DFT results

Within PBEsol, Hf₃AgB₄Bi₂ (No. 187) is found to have a calculated density of 11.62 g/cm3, an E_hull (compound itself excluded from the hull) of 119 meV atom⁻¹ and a density of states at the Fermi level of 0.32 per eV per atom.
Within an estimate of Ce³⁺'s light (PBEsol ΔSCF and a learned potential's force constants, scaled to measurement), Gd₃Sc₂Al₃O₁₂ garnet is found to have a predicted energy of the 5d–4f luminescence of Ce³⁺ of 2.46 eV.
Within r2SCAN+rVV10, NaSnP (No. 164) is found to have a calculated density of 3.79 g/cm3, an E_hull (compound itself excluded from the hull) of 19 meV atom⁻¹ and a cohesive energy (E_coh) of 3.09 eV atom⁻¹.
The (310) facet of CuVS₃ (No. 20) was studied in r2SCAN, where its γ_surf equals 0.06 J m-2.
rutile hafnia was studied in HSE06, where its calculated band-gap energy equals 5.65 eV. As measured, HfO2 (phase not stated) has a band gap of 6.0 eV.
Within r2SCAN+rVV10, Cs2AgVS4 (Fddd) is found to have a calculated density of 3.85 g/cm3, an E_hull (compound itself excluded from the hull) of 16 meV atom⁻¹ and a cohesive energy (E_coh) of 3.89 eV atom⁻¹.
Within r2SCAN, a neutral Cd vacancy in Rb2CdO2 (I4/mmm) (Cd-rich) is found to have an energy of formation of 2.72 eV.
KZnAs (No. 129) was studied in r2SCAN, where its calculated density equals 4.10 g/cm3, its E_hull (compound itself excluded from the hull) equals 41 meV atom⁻¹ and its cohesive energy (E_coh) equals 2.30 eV atom⁻¹.
TlGaF6 (R-3) was studied in HSE06, where its calculated direct band gap equals 5.09 eV.
LiRh₂O₄ (No. 14) was studied in r2SCAN, where its magnetic moment equals 0.00 μB per atom.
The (10-12) facet of ZnTi₃N₂ (No. 194) was studied in r2SCAN, where its E_vac − E_F equals 3.42 eV.
Within HSE06, KTeO3F (P21/c) is found to have a calculated band-gap energy of 4.43 eV.